DFT results

SCAN gives NiPdSiGe (No. 4) ((2,2) superlattice) (remark: doubtful: it includes the strain energy of another functional's geometry) a formation energy of -0.43 eV per atom.
r2SCAN predicts that a sheet of Zn2PBr (two layers, turned 180°, Br over P) (remark: doubtful) has an electron affinity of 3.97 eV.
PBE gives Zn2Hg2Cd2Se3S3 (No. 6) ((1,1) superlattice) a formation energy of -0.51 eV per atom.
Experiment gives AlCuO2 (P63/mmc) a volume of 9.99 Å³/atom (diffraction). MACE-MPA-0 (machine-learned potential) predicts that 2H delafossite AlCuO2 has a volume of 10.3 Å³ per atom.
AM05 predicts that Y2AuAgO4 (No. 187) has a theoretical band gap of 2.47 eV.
HSE06@PBE predicts that an atomically thin sheet of WSe2 (double layer, interlayer rotation 180°, Se–Se eclipsed across the interface) (remark: doubtful: the step to a band edge, which was taken from another method's bands, may not hold here) has a theoretical smallest direct gap of 2.286 eV.
PBE+D3(BJ) gives ordered Hf0.5Zr0.5STe0.5Se0.5 (No. 156) ((4,4) superlattice) a density of states within about 0.4 eV of the Fermi level of 0.177 states/eV per atom.
PBE gives Sc2ZrAs2Se2 (Pmmm) a formation energy of -1.27 eV per atom.
LDA gives an atomically thin sheet of NbSeTe (bilayer, parallel stacking, Se over Te) a density of states within about 0.2 eV of the Fermi level of 1.047 states/eV per atom.
PET-OMAD-S (machine-learned potential) gives Zn3LiNaTe4 (No. 215) ((1,1) superlattice) a bulk modulus of 36 GPa.
PBEsol gives Y4AlGaN6 (P-3m1) (1 + 1 superlattice) a mean electron effective mass of 0.30 electron masses.
PBE predicts that ordered AlAs0.5P0.5 (No. 115) has a volume of 22.1 Å³ per atom.
HSE06 predicts that a sheet of WS2 (two layers, turned 180°, S over W) has a theoretical smallest direct gap of 2.387 eV.
SCAN predicts that SnSi2Ge3 (Imm2) (remark: doubtful: it includes the strain energy of another functional's geometry) has a formation energy of 0.06 eV per atom.
vdW-DF predicts that a sheet of VTeSe (two layers, parallel, Se over Te) has a net magnetic moment of 0.30 μB per atom.
LDA predicts that VScSiGe (No. 6) ((1,1) superlattice) has a density of states within about 0.4 eV of the Fermi level of 0.614 states/eV per atom.